Calculated properties

We ran PW91 on the (100) surface of Pt2Ge3 (Pnma) (8.2 Å film) and found that its calculated E_g is 0.0 eV.
As measured, In0.5Ga0.5N (alloy, wurtzite, P63mc) has a band gap of 1.75 eV (film, 295 K, optical absorption). We ran PBE0@PBE on a neutral In vacancy in GaInN2 (P3m1) (36-atom cell) and found that its calculated largest energy gap near the Fermi level is 1.139 eV, its calculated electronic gap between occupied and empty levels is 1.139 eV, its net μ_spin per cell is 3 μB and its highest spin moment of any atom is 0.271 μB.
We ran DFT (PBEsol) on a (10-10)-oriented hexagonal ordered Sn0.25Si0.25Ge0.5 surface (P6_3mc) (14.3 Å film, hydrogen-capped) and found that its ionization potential is 4.3 eV.
When rhombohedral PbSnSTe (R3m) is calculated with PET-MAD-S 1.6 (machine-learned potential), the E_form is -0.5 eV atom⁻¹.
We ran DFT (PBE) on the neutral V_C defect in monoclinic Si2COS (Cc) (30-atom cell) and found that its calculated largest energy gap near the Fermi level is 1.942 eV and its calculated electronic gap between occupied and empty levels is 1.942 eV.
When the neutral V_Se defect (site 1 of 2) in hexagonal NaPt2Se3 (P6_3mc) (24-atom cell, from the pure elements) is calculated with DFT (PBE) (remark: doubtful: it includes the strain energy of another functional's geometry), the energy of formation is 2.4 eV.
We ran r2SCAN meta-GGA on a (11-20)-oriented trigonal ordered Cd0.5Hg0.5Se surface (P3m1) (6.6 Å film) (remark: doubtful: it includes the strain energy of another functional's geometry) and found that its surface energy σ is 0.3 J/m².
We ran DFT (PBEsol) on orthorhombic CdHg2ZnS4 (Amm2) and found that its crystallographic density D_x is 6.211 g cm⁻³, its avg. NN distance r_NN is 2.430 angstrom, its unit-cell edge length a is 4.047 angstrom, its unit cell dimension b is 8.130 angstrom, its lattice constant c is 11.49 angstrom and its avg. distance from Cd to its 4 NNs is 2.500 angstrom.
We ran PET-OMat-S (machine-learned potential) on trigonal AuCuSnBi (P3m1) (remark: without LO-TO splitting) and found that its ω_max(Γ) is 186 cm^-1.
We ran DFT (PBEsol) on a (11-20)-oriented rhombohedral zinc germanium dinitride surface (R3m) (4.8 Å film) and found that its ionization potential is 5.7 eV.
In the lab, LaIrP (I41md) shows a band gap of 0 eV (a metal, no gap). When tetragonal LaIrP (I4_1md) is calculated with r2SCAN meta-GGA, the calculated E_g is 0.0 eV.
We ran DFT-LDA on a (001)-oriented tetragonal germanium oxide surface (4.3 Å film) and found that its surface energy σ is 2.7 J/m².
When a (010)-oriented monoclinic Zn3STe2 surface (Cm) (6.3 Å film) is calculated with Stillinger-Weber (force field), the surface energy σ is 0.8 J/m².
When an ultrathin sheet of 2H-niobium(IV) sulfide (3 layers) is calculated with PBE+D3(BJ), the electron work function is 6.1 eV.
We ran DFT (PBE) on a neutral W vacancy (site 1 of 3) in TaW3GeSi7 (Cm) (36-atom cell) and found that its avg. 1NN radial relaxation around the defect (+ outward, − inward) is -0.072 angstrom and its greatest distance moved by any host atom is 0.117 angstrom.
We ran r2SCAN meta-GGA on the neutral V_Zr defect in hexagonal ordered Hf0.5Zr0.5 (P-6m2) (36-atom cell) and found that its density of states N(E) averaged over approximately E_F ± 0.4 eV is 0.876 states/eV per atom.
Experiment gives bulk MgGeP2 (sphalerite, F-43m) a band gap of 2.0 eV. When a (010)-oriented orthorhombic magnesium germanium diphosphide surface (Pna2_1) (8.2 Å film) is calculated with r2SCAN meta-GGA, the calculated E_g is 1.7 eV.
When a (110)-oriented cubic CoFe surface (Pm-3m) (9.9 Å film) is calculated with DFT (PBEsol), the avg. NN distance r_NN is 2.385 angstrom, the distance between the top and bottom atomic planes of the slab is 7.981 angstrom and the shortest interatomic distance is 2.326 angstrom.
When rhombohedral Cd3ZnTe3Se (R3m) is calculated with DFT (PBE), the V/N is 33 Å³/atom.
When the Ni_Rh defect in tetragonal IrRhAl4 (I4/mmm) (1 in 4) is calculated with PBE+rVV10L, the density of states N(E) averaged over approximately E_F ± 0.4 eV is 0.381 states/eV per atom.
When PbSe (Fm-3m) is measured, the electron affinity is 4.2 eV. We ran WC on a (001)-oriented rock salt lead monoselenide surface (9.3 Å film) and found that its E_vac − E_CBM is 3.9 eV.
When the neutral W_i defect in orthorhombic W3VS8 (Pmm2) (24-atom cell, from the pure elements) is calculated with rev-vdW-DF2 (remark: doubtful: it includes the strain energy of another functional's geometry), the energy of formation is 1.9 eV.
We ran GFN1-xTB (tight binding) on GaAl2AsP2 (Imm2) and found that its bulk elastic modulus is 67 GPa.
When the Ta_Hf defect (site 2 of 2) in tetragonal Hf2GeSiO8 (I-4) (1 in 4) is calculated with DFT (PBE), the net μ_spin per cell is 0.999 μB.
When the neutral H_i defect in hexagonal NbWSe4 (P-6m2) (24-atom cell) is calculated with GFN1-xTB (tight binding), the density of states N(E) averaged over approximately E_F ± 0.4 eV is 0.406 states/eV per atom.
We ran PBE+D3(BJ) on a (001)-oriented slab of SnBi (about 10 Å thick, with Ga for the outermost Sn) and found that its density of states N(E) averaged over approximately E_F ± 0.2 eV is 0.484 states/eV per atom.
When hexagonal tin monocarbide (P6_3mc) is calculated with HSE06 hybrid DFT, the calculated largest energy gap near the Fermi level is 1.662 eV and the calculated electronic gap between occupied and empty levels is 1.662 eV.
We ran PET-OMat-S (machine-learned potential) on the Zr_Hf defect in rhombohedral Ti3HfCN3 (R3m) (1 in 4) and found that its ΔE_sub is 0.2 eV.
When a (100)-oriented tetragonal Li3PS2Se2 surface (P-42_1m) (15.4 Å film) is calculated with WC, the ionization potential is 5.9 eV.
When rock salt strontium monotelluride (Fm-3m) is calculated with RPBE (remark: doubtful: it includes the strain energy of another functional's geometry), the E_form is -1.7 eV atom⁻¹.
When the neutral C_i defect in tetragonal TiAl2 (I4_1/amd) (24-atom cell) is calculated with DFT (PBE), the greatest distance moved by any host atom is 0.102 angstrom.
When NiCuSi (F-43m) is calculated with PET-OMat-S (machine-learned potential), the bulk elastic modulus is 147 GPa.